TiO2-II in Pbcn, +3% biaxial strain in the (010) plane
functional: GFN1-xTB (tight binding)
hole mass (harmonic mean over directions): 1.042 m_e
energy relative to the unstrained cell: 13.79 meV/atom
mean in-plane stress, positive in tension: 7.724 GPa
experiment: unstrained TiO2 (anatase, I41/amd): hole mass 0.8 m_e

tin dioxide (SnO2) in #60, at the lattice parameters of TiO2
functional: PBEsol0
calculated band gap: 5.0 eV
experiment: SnO2 (Pbcn): band gap 3.74 eV (film, optical transmission)

Na3InS2 in #47
functional: r2SCAN
lowest optical phonon at the zone centre (negative if imaginary): -181.7 cm⁻¹

In2NP in #115
functional: PBE+D3(BJ)
formation energy: 0.0 eV/atom

NiCo2Fe in #123
functional: LAK
magnetic moment: 1.8 μB/atom

GeSi2O6 in C2, +2.4% biaxial strain in the (001) plane
functional: HSE06
calculated band gap: 6.6 eV

cristobalite-type boron arsenate
functional: PBE
volume: 12 Å³/atom
experiment: volume 11.26 Å³/atom (diffraction)

W2MoS6 in P3m1
functional: PBE0@PBE
calculated band gap: 2.1 eV